DFT-PBEsol gives CSi5 [C2/m] a formation energy per atom of 0.15 eV/atom.

MACE-MPA-0 (machine-learned potential) gives Pb2HfSnO6 [P4mm] a formation energy per atom of -2.13 eV/atom.

PET-OMAD-S (machine-learned potential) predicts that GaAlNP [P3m1] has a formation energy per atom of -0.42 eV/atom.

SevenNet-0 (machine-learned potential) predicts that ordered Nb0.5Ta0.5Si2 [Pmma] has a formation energy per atom of -0.48 eV/atom.

SevenNet-l3i5 (machine-learned potential) predicts that CaZn2Ga2 [P4/nmm] has a formation energy per atom of -0.35 eV/atom.

SevenNet-l3i5 (machine-learned potential) predicts that WMoN2Br2 [P-6m2] (remark: doubtful: it includes the strain energy of another functional's geometry) has a formation energy per atom of 0.43 eV/atom.

DFT-PBE gives AgIn [P4/mmm] a formation energy per atom of 0.02 eV/atom.

MACE-MPA-0 (machine-learned potential) gives Sn2HfTiO6 [I4mm] a formation energy per atom of -2.54 eV/atom.

DFT-PBE predicts that Tl3F2Br [P-6m2] has a formation energy per atom of -1.40 eV/atom.

DFT (LDA) gives hexagonal YAlO3 [P63/mmc] a formation energy per atom of -3.68 eV/atom. In the lab, YAlO3 (perovskite, Pnma) shows a formation enthalpy of -1813.4 kJ/mol, or -3.7589 eV/atom (298 K).

DFT-r2SCAN predicts that B2NSb [R3m] (remark: doubtful: it includes the strain energy of another functional's geometry) has a formation energy per atom of 0.76 eV/atom.

MACE-MPA-0 (machine-learned potential) predicts that CuSe [Fm-3m] has a formation energy per atom of -0.06 eV/atom. Measurements on CuSe (P63/mmc) find a formation enthalpy of -39.6 kJ/mol (at 298 K, by calorimetry).

vdW-DF gives La2YScO6 [P3m1] (remark: doubtful: it includes the strain energy of another functional's geometry) a formation energy per atom of -3.64 eV/atom.

DFT-r2SCAN gives tetrataenite (FeNi) (remark: doubtful: it includes the strain energy of another functional's geometry) a formation energy per atom of -0.09 eV/atom.

DFT-PBEsol gives Au3SbBi2 [P3m1] a formation energy per atom of 0.23 eV/atom.

DFT-r2SCAN gives ordered Hf0.25Zr0.75N [C2/m] a formation energy per atom of -2.00 eV/atom.

PET-OMat-S (machine-learned potential) gives ordered CoSi0.25Ge0.75 [Pm] a formation energy per atom of -0.27 eV/atom.

DFT-PBEsol predicts that YPd3N2I2 [Cc] has a formation energy per atom of -0.26 eV/atom.

RPBE predicts that CrFeO3 [R-3] (remark: doubtful: it includes the strain energy of another functional's geometry) has a formation energy per atom of -1.61 eV/atom.

WC gives Sc3C2F [P-3m1] a formation energy per atom of -1.38 eV/atom.

DFT-PBE predicts that CuPt-ordered InAs0.5Sb0.5 has a formation energy per atom of -0.16 eV/atom.

DFT-PBEsol predicts that Cr3VSi4 [R3] has a formation energy per atom of -0.40 eV/atom.

PET-OMAD-S (machine-learned potential) predicts that CdHg5S3Te3 [P3m1] has a formation energy per atom of -0.16 eV/atom.

DFT-PBE predicts that BaSrHf2O6 [P4/mmm] (remark: doubtful: it includes the strain energy of another functional's geometry) has a formation energy per atom of -3.28 eV/atom.